Computed values

Q: What does r2SCAN give for MgZnO2 (P3m1, no. 156)?
A: The a-axis length is 3.261 angstrom and the lattice parameter c is 5.128 angstrom.

Task: estimate the MACE-MPA-0 (machine-learned potential) result for Al3InSb3N (R3m, no. 160).
Answer: cell volume per atom 25 A^3/atom

Task: estimate the PBE result for Co (Fm-3m).
Answer: cell volume per atom 11 A^3/atom
As measured, Co (Fm-3m) has a volume of 11.13 Å³/atom (291 K, diffraction).

Task: estimate the r2SCAN result for the (110) surface plane of AuIn (P4/mmm, no. 123) (5.3 Å thick layer).
Answer: density of states N(E) averaged over approximately EF ± 0.2 eV 0.384 states/eV per atom

Task: estimate the PBE0 result for a neutral vacancy on the Cs sublattice in Cs4LiFeBr8 (P4/mmm, no. 123) (cell size N_atoms = 28) (remark: doubtful: the result may have an error that comes from the set-up or the analysis).
Answer: calculated max. energy gap near EF 1.133 eV

Q: What does PET-OMat-S (machine-learned potential) give for the (010) surface of Ta2NbWMo2 (Cmm2) (6.9 Å film)?
A: The surface energy γ is 2.6 J/m².

Task: estimate the WC result for W-site Ta in HfWO4 (Cmmm, no. 65) (1 in every 4 substituted) (remark: doubtful: it includes the strain energy of another functional's geometry).
Answer: energy of substitution -3.2 eV

Q: What does PBE give for the (101) surface of LaRu2Si2 (I4/mmm) (3.9 Å film)?
A: The nearest-neighbor distance averaged over all atoms is 2.474 angstrom, the distance between the top and bottom atomic planes of the slab is 2.942 angstrom and the shortest nearest-neighbor distance is 2.314 angstrom.

Q: What does PBEsol give for the (11-20) surface plane of Mg4S2SeTe (P3m1, no. 156) (10.5 Å thick layer)?
A: The surface energy γ is 0.4 J/m².

Task: estimate the PBE result for the (11-20) surface plane of O3-LiMoO2 (4.1 Å thick layer) (remark: doubtful: it includes the strain energy of another functional's geometry).
Answer: surface energy γ 1.6 J/m²

Q: What does LDA give for an isolated sheet of SnGeSSe (Pm, no. 6) (layer count 1) (remark: doubtful)?
A: The electron effective mass m* is 0.24 m0.

Q: What does r2SCAN give for a neutral vacancy on the C sublattice in Ti4Cr2CN (P-3m1, no. 164) (32-atom cell, μi = μi(pure element)) (remark: doubtful: it includes the strain energy of another functional's geometry)?
A: The ΔEf is 2.2 eV.

Task: estimate the PBEsol result for a neutral vacancy on the Si sublattice (next to 3 Ge, 2 Si, 1 Ta and 4 W) in Ta2W3Ge5Si5 (Cm, no. 8) (45-atom cell, μi = μi(pure element)).
Answer: ΔEf 2.5 eV

Task: estimate the HSE06@PBE result for the (110) surface of In2Si2O7 (C2/m) (5.2 Å film).
Answer: calculated minimum direct band gap 3.766 eV

Q: What does PET-MAD-S 1.6 (machine-learned potential) give for YTi2AlN4 (P-42m, no. 111)?
A: The shear sound speed (polycrystalline) is 4.093 km/s and the Debye temperature from elastic constants is 581.3 K.

Q: What does PBEsol give for Si-site Al in D03 triiron silicide (1 in every 8 substituted)?
A: The energy of substitution is 0.7 eV.

Task: estimate the PBEsol result for Zr-site Bi in Zr2Ti3N5 (R-3m, no. 166) (1 in every 8 substituted).
Answer: density of states N(E) averaged over approximately EF ± 0.4 eV 0.379 states/eV per atom

Task: estimate the vdW-DF-cx result for Be2Mn (P63/mmc, no. 194).
Answer: density of states N(E) averaged over approximately EF ± 0.4 eV 0.636 states/eV per atom

Task: estimate the PET-OMAD-S (machine-learned potential) result for the (100) surface plane of TaNbAsP (Imm2, no. 44) (5.0 Å thick layer).
Answer: surface energy γ 2.6 J/m²

Task: estimate the PBE result for PtCu2 (P-3m1, no. 164).
Answer: cell volume per atom 13 A^3/atom

Task: estimate the r2SCAN result for a neutral vacancy on the Se sublattice (site 3 of 3) in copper germanium selenide (Cc, no. 9) (36-atom cell, μi = μi(pure element)).
Answer: ΔEf 1.7 eV

Q: What does PBEsol give for Cu-site Au (next to 2 Al, 6 Cu and 4 Ni) in NiCu2Al (P2/m, no. 10) (+3.6% biaxial strain in the (010) plane (indexed on the ordered cell), 6.25% Au doping)?
A: The density of states N(E) averaged over approximately EF ± 0.4 eV is 0.451 states/eV per atom.

Q: What does MACE-MPA-0 (machine-learned potential) give for a neutral vacancy on the Sn sublattice (site 1 of 2) in Sn3GeO8 (Immm, no. 71) (24-atom cell, μi = μi(pure element))?
A: The ΔEf is 11.3 eV.

Q: What does PBEsol give for Sr4Al3GaGe4 (P-6m2) (remark: doubtful: the cell and its end members may not have kept one structure)?
A: The mixing energy relative to SrAlGe and SrGaGe in the P-6m2 structure is 0.704 meV per atom.

Q: What does r2SCAN+D3(BJ)-ATM give for Ga4TeSe3 (P3m1, no. 156) (remark: doubtful: it includes the strain energy of another functional's geometry)?
A: The ΔEf is -0.6 eV per atom.

Task: estimate the LDA result for W-site Mo in a sheet of tungsten(IV) sulfide (1 in every 12 substituted).
Answer: E_vac − E_VBM 5.9 eV

Task: estimate the vdW-DF-C09 result for LaCoSi (P4/nmm) (remark: doubtful: it includes the strain energy of another functional's geometry).
Answer: ΔEf -0.7 eV per atom

Task: estimate the PBEsol result for HfTaSi (Ima2, no. 46).
Answer: calculated band gap 0.0 eV

Task: estimate the PBEsol result for a neutral interstitial Cu atom in Zn2SSe (P-4m2, no. 115) (32-atom cell, μi = μi(pure element)).
Answer: ΔEf 2.8 eV

Q: What does SCAN give for V substituting for Ti in SrTiO3 (Cm) (under +0.75% of biaxial strain in the (11-20) plane, 25% V)?
A: The net magnetic moment of the simulation cell (spin only) is 1 μ_B and the highest spin magnetic moment among all atomic sites is 0.919 μ_B.

Task: estimate the RPBE result for N-site S (next to 6 Zr) in Hf2Zr2CN3 (R3m, no. 160) (1 in every 12 substituted) (remark: doubtful: it includes the strain energy of another functional's geometry).
Answer: energy of substitution 1.7 eV

Q: What does PBE give for the (100) surface of TaNbC2 (C2/m) (22.4 Å film)?
A: The work function φ is 3.7 eV.